First-principles data

| Compound | Space group | System | Theory | Remark | Result | experiment |
|---|---|---|---|---|---|---|
| Al3P2As | P3m1 | - | r2SCAN meta-GGA | - | elastic tensor component C13 42.68 GPa; elastic tensor component C33 170.8 GPa; elastic tensor component C44 43.49 GPa | - |
| GeSn2N4 | P21/m, No. 11 | uniaxially strained by -1.5% along [001] | DFT (PBEsol) | - | cell volume per atom 15.1 Å³ per atom | - |
| HfNbO4 | P-4m2, No. 115 | - | DFT (PBE) | doubtful: it includes the strain energy of another functional's geometry | E_f -2.84 eV/atom | - |
| Bi4Sb2Te9 | - | sheet, +1% biaxial strain in its plane | HSE06 hybrid DFT | - | computed minimum direct energy gap 1.436 eV | - |
| BP | - | two-dimensional (2D) nanosheet | HSEsol | - | computed energy band gap 1.36 eV | - |
| stishovite (SiO2) | P42/mnm | at 9 GPa | GW (G0W0 from PBE) | - | computed minimum direct energy gap 8.326 eV | SiO2 (P42/mnm) at ambient pressure: optical gap 8.75 eV (single crystal, 290 K, optical absorption threshold) |
| YSc2GaN4 | I4/mmm, No. 139 | - | DFT (PBEsol) | - | reciprocal of the direction-averaged inverse hole effective mass 0.403 m0 | - |
| RuFe6 | C2/m | +1.5% uniaxial strain along [010] | DFT (PBEsol) | - | cell volume per atom 11.5 Å³ per atom | - |
| CrMoO6 | P4/mmm | - | DFT (PBEsol) | - | cell volume per atom 12.6 Å³ per atom | - |
| ZrTi2V2N5 | Immm, No. 71 | under biaxial strain of +0.5% in the (001) plane | DFT (PBE) | - | computed energy band gap 0.00 eV | - |
| orthorhombic NiGe | Pnma, No. 62 | - | DFT-LDA | doubtful: it includes the strain energy of another functional's geometry | E_f -0.39 eV/atom | - |
| Cd2SSe | P-4m2, No. 115 | uniaxially strained by -2% along [100] | Stillinger-Weber (force field) | - | E_strain 3.095 meV atom⁻¹; σ (uniaxial, tension positive) -1.892 GPa | - |
| Fe3P2O10 | C2/m, No. 12 | uniaxially strained by -1% along [100] | BLYP | - | total magnetic moment per atom 0.78 μB per atom | - |
| InGa5Sb6 | Cm | - | PET-MAD-S 1.6 (machine-learned potential) | without LO-TO splitting | ω_max(Γ) 217 cm⁻¹ | - |
| W2SSe3 | - | sheet, +3% uniaxial strain in its plane, at right angles to a shortest lattice vector | HSE06@PBE | - | computed minimum direct energy gap 1.920 eV | - |
| Ir2ZnB2 | I4/mmm, No. 139 | - | DFT (PBE) | - | lattice parameter along the a axis 2.988 Å; lattice constant c 12.73 Å; crystal density 13.78 g/cc; mean NN distance 2.241 Å | a = 2.963, c = 12.621 Å (diffraction) |